Mn-Rh-Pt-Zn compound MnRhPtZn (space group F-43m, cubic); DFT-PBEsol; magnetic moment per atom 1.04 μB per atom
MnFeCoSi (space group F-43m); DFT-r2SCAN; magnetic moment per atom 1.00 μB per atom [experimental value: saturation moment per atom = 0.925 μB (quaternary Heusler, Y-type (LiMgPdSn))]
calcium manganese arsenide (CaMn<sub>2</sub>As<sub>2</sub>) (space group P-3m1, trigonal), (0001) plane strained biaxially by +1%; DFT-PBEsol (remark: not the ground state); magnetic moment per atom 0.90 μB per atom
lanthanum cobalt arsenide (LaCoAs) (space group I4<sub>1</sub>md, tetragonal); SCAN+rVV10; magnetic moment per atom 0.33 μB per atom
CaNi2Sn2O7 (space group I4/mmm); optPBE-vdW (remark: not the ground state); magnetic moment per atom 0.32 μB per atom
chromium cadmium indium fluoride (CrCdInF<sub>6</sub>) (space group P312, trigonal), in the MoCdInF<sub>6</sub> lattice; MS-PBEl; magnetic moment per atom 0.33 μB per atom
Cu<sub>3</sub>NCl<sub>2</sub>I (space group Pm, monoclinic); TASK; magnetic moment per atom 0.19 μB per atom
titanium vanadium tin sulfide (TiV<sub>2</sub>SnS<sub>8</sub>) (space group P2/m, monoclinic); DFT-PBEsol; magnetic moment per atom 0.15 μB per atom
magnesium manganese mercury sulfide (Mg<sub>3</sub>Mn<sub>2</sub>HgS<sub>6</sub>) (space group P3m1, trigonal); mTASK (remark: not the ground state); magnetic moment per atom 0.83 μB per atom
MnPtCu2 (space group I4/mmm), +3% uniaxial strain along [110]; DFT-r2SCAN; magnetic moment per atom 1.09 μB per atom
Fe-Ni-Ag compound FeNi<sub>2</sub>Ag (space group R-3m, rhombohedral); DFT-r2SCAN; magnetic moment per atom 1.11 μB per atom
Sc2CoAg (space group P4/mmm); r2SCAN+SOC (remark: doubtful); magnetic moment per atom 0.17 μB per atom
Co-Cu-Sn compound CoCu<sub>4</sub>Sn (space group F-43m, cubic); DFT (LDA) (remark: not the ground state; doubtful); magnetic moment per atom 0.21 μB per atom
Sr<sub>2</sub>IrRuFe<sub>2</sub>Ge<sub>4</sub> (space group C222, orthorhombic); DFT (LDA); magnetic moment per atom 0.29 μB per atom
Hf-Ti-Mo-Co compound HfTiMoCo (space group P4mm, tetragonal), in the HfTiMoPt lattice; r2SCAN+rVV10; magnetic moment per atom 0.12 μB per atom
AuTi3N (space group Pm-3m, #221), +1% biaxial strain in the (001) plane; MS1; magnetic moment per atom 0.21 μB per atom
sodium indium rhodium chloride (Na<sub>2</sub>InRhCl<sub>6</sub>) (space group R3, rhombohedral), in the Na<sub>2</sub>LiRhCl<sub>6</sub> lattice; DFT-PBEsol; magnetic moment per atom 0.20 μB per atom
Ti-Co-Cu compound TiCo<sub>4</sub>Cu<sub>3</sub> (space group I4/mmm, tetragonal); optB88-vdW; magnetic moment per atom 0.55 μB per atom
Sc-Mn-Ni compound ScMnNi<sub>4</sub> (space group F-43m, cubic); DFT-PBEsol; magnetic moment per atom 0.88 μB per atom
Co-Cu-Ag-Al compound Co<sub>4</sub>CuAgAl<sub>2</sub> (space group Cmmm, orthorhombic); optB88-vdW; magnetic moment per atom 0.49 μB per atom
Co-Ag-Cu compound CoAgCu<sub>3</sub> (space group R3m, rhombohedral); HSE03; magnetic moment per atom 0.38 μB per atom
L12 MnNi3 (space group Pm-3m), -1% uniaxial strain along [110]; DFT-PBEsol; magnetic moment per atom 1.13 μB per atom [experimental value: unstrained MnNi3 (Cu3Au type (L1_2), Pm-3m): saturation moment per atom = 1.02 μB]
sodium iron iodide (NaFeI<sub>4</sub>) (space group I-4, tetragonal); DFT-HSE06 (remark: not the ground state); magnetic moment per atom 0.83 μB per atom
Zr-Al-Mn compound ZrAl<sub>2</sub>Mn<sub>3</sub> (space group P4/mmm, tetragonal); DFT (LDA) (remark: doubtful: it relaxed to a cell whose proportions differ from the given one's by over 8%); magnetic moment per atom 0.71 μB per atom
Co-Ni-Pd compound CoNi<sub>3</sub>Pd<sub>2</sub> (space group P3m1, trigonal), in the CoNi<sub>3</sub>Cu<sub>2</sub> lattice; HSEsol; magnetic moment per atom 0.80 μB per atom
YbMn2Sb2 (space group P-3m1); rVV10 (remark: not the ground state; doubtful: it relaxed to a cell whose proportions differ from the given one's by over 8%; 4f moments left out); magnetic moment per atom 1.32 μB per atom
Ni-Pt-Cu-Al compound NiPtCuAl (space group Pmmm, orthorhombic), in the AgPtCuAl lattice; SCAN; magnetic moment per atom 0.00 μB per atom
Mn<sub>4</sub>HgSTe<sub>4</sub> (space group R3m, rhombohedral), in the Mg<sub>4</sub>HgSTe<sub>4</sub> lattice; BLYP; magnetic moment per atom 1.98 μB per atom
CaMo2O4 (space group I41/amd); DFT-r2SCAN; magnetic moment per atom 0.00 μB per atom
PdFeOTe (space group P4/nmm, tetragonal), pressurized to 4.5 GPa; DFT-PBEsol; magnetic moment per atom 0.75 μB per atom
Nb-Mn-Pt compound NbMnPt<sub>2</sub> (space group I4/mmm, tetragonal); DFT (LDA) (remark: not the ground state); magnetic moment per atom 0.66 μB per atom
scandium ruthenium cobalt carbide (ScRuCo<sub>2</sub>C) (space group P4/mmm, tetragonal), (001) plane strained biaxially by -1%; DFT-r2SCAN; magnetic moment per atom 0.28 μB per atom